First-principles data

With PBE, we obtain for an ultrathin sheet of ReSTe (keeping the NbSTe lattice) a theoretical electronic band gap of 0.00 eV.
Calculations on InAl4GaN6 [P3m1] with PET-OMat-S (machine-learned potential) yield an enthalpy of formation of -0.99 eV per atom.
With PBE, we obtain for HfPtSi [Pnma] a volume of 16.2 Å³ per atom. In experiments on it, the volume is 15.91 Å³/atom (diffraction).
Calculations on VTiSi2 [Cmmm] with PET-OMAD-S (machine-learned potential) yield an arithmetic mean of the Voigt and Reuss shear moduli of 58.59 GPa, a VRH-averaged elastic modulus E of 155.8 GPa, a Poisson's ratio (Hill) of 0.329, a polycrystalline longitudinal elastic wave velocity v_l of 6.923 km s⁻¹, a polycrystalline transverse sound velocity of 3.492 km s⁻¹ and a θ_D^el of 490.9 K.
With PBEsol, we obtain for Sr2AlNbO6 [P4/mmm] an arithmetic mean of the Voigt and Reuss shear moduli of 114.4 GPa, a VRH-averaged elastic modulus E of 282.3 GPa, a second-order elastic constant C11 of 358.8 GPa, a second-order elastic constant C12 of 96.71 GPa and a second-order elastic constant C13 of 99.83 GPa.
With PBE, we obtain for HfSi3O8 [C2] a theoretical min. direct gap of 5.205 eV.
With LDA, we obtain for Hg2SSe [P3m1] a B_0 of 64 GPa.
With PBE, we obtain for CuCo5Te8 [F-43m] (remark: doubtful: it includes the strain energy of another functional's geometry) an enthalpy of formation of -0.14 eV per atom.
With PBE, we obtain for Nd2Co3Sb4 [Ibam] an a of 10.61 angstrom, a b of 12.13 angstrom and a c lattice constant of 6.033 angstrom.
Calculations on MgCdS2 [R-3m] with PET-OMAD-S (machine-learned potential) yield an enthalpy of formation of -1.00 eV per atom.
With PBEsol, we obtain for L10 CoNi a second-order elastic constant C12 of 95.45 GPa, a second-order elastic constant C13 of 174.3 GPa, a second-order elastic constant C33 of 345.7 GPa, a second-order elastic constant C44 of 164.3 GPa, a maximum spin magnetic moment on a single atom of 1.650 μ_B and a Poisson's ratio (Hill) of 0.282. Experimentally, CoNi (Fm-3m) has an ordered moment of 1.8 μB (for Co, neutron diffraction).
With r²SCAN+D3(BJ), we obtain for InAlPSb [Pmm2] (on the lattice of InAlAsSb) a theoretical electronic band gap of 0.33 eV.
With MACE-MPA-0 (machine-learned potential), we obtain for BaSrZr2S6 [P-6m2] a volume of 25.9 Å³ per atom.
With SevenNet-0 (machine-learned potential), we obtain for NaVO2 [C2/m] ((001) in-plane biaxial strain of -0.5%) a volume of 11.0 Å³ per atom.
Calculations on HfTiWN3 [P3m1] with LDA yield an enthalpy of formation of -1.55 eV per atom.
With rev-vdW-DF2, we obtain for Mo4S5Se3 [P3m1] ((0001) in-plane biaxial strain of +1%) a strain perpendicular to the (0001) plane of -0.496 %.
Calculations on FeCoNi2B4 [Pm] (-2.4% uniaxial strain along [100]) with PBE yield a volume of 7.9 Å³ per atom.
With r2SCAN, we obtain for CaNi2O3 [Immm] a net magnetic moment μ of 0.00 μ_B/atom.
Calculations on Fe7Co3Pd3Ni [P4mm] ((001) in-plane biaxial strain of +2.4%) with PBE yield a volume of 12.6 Å³ per atom.
With PET-MAD-S 1.6 (machine-learned potential), we obtain for SrGaAl2Si [P-3m1] (remark: without LO-TO splitting) an ω_max(Γ) of 353 cm-1.
With PET-OMat-S (machine-learned potential), we obtain for K2MoCl6 [Fm-3m] (+2.25% biaxial strain in the (111) plane, other dimensions held) a strain energy per atom of 2.268 meV/atom and a mean in-plane stress σ_∥ (positive = tensile) of 0.538 GPa.
Calculations on CoPdSi2 [P2_1] ((001) in-plane biaxial strain of -1%) with PBEsol yield a longest center-to-vertex distance in the Co coordination polyhedron of 2.869 angstrom and a strain perpendicular to the (001) plane of 1.388 %.
With PBE+U, we obtain for K2MnO2 [Ibam] a theoretical E_g sampled on the k-grid (possibly larger than the full-zone gap, set to 0 when less than 0.1 eV) of 1.40 eV.
Calculations on SnSb2O6 [R3] (R3 order with 35% unlike pairs) with SevenNet-0 (machine-learned potential) yield a volume of 16.3 Å³ per atom.